formula  symmetry  case  method  result  expt.
AsSbSeTe2  -  2D form  DFT-HSE06  computed minimum direct energy gap 0.935 eV  -
β-GaSe  P63/mmc  at 1.5 GPa  PBE+D3(BJ)  volume per atom 23.5 Å3/atom  GaSe (P63/mmc) at ambient pressure: volume = 24.24 Å³/atom (diffraction)
trigonal ordered Ga0.5Al0.5N  P3m1, #156  +2% uniaxial strain parallel to [11-20]  DFT (LDA)  volume per atom 11.0 Å3/atom  -
monoclinic PdAu3Sn2  C2/m, #12  +1.5% isotropic strain within the (001) plane  PET-MAD-S 1.6 (machine-learned potential)  strain energy 1.748 meV/atom; average in-plane stress (σxx + σyy)/2 (tensile > 0) 0.893 GPa  -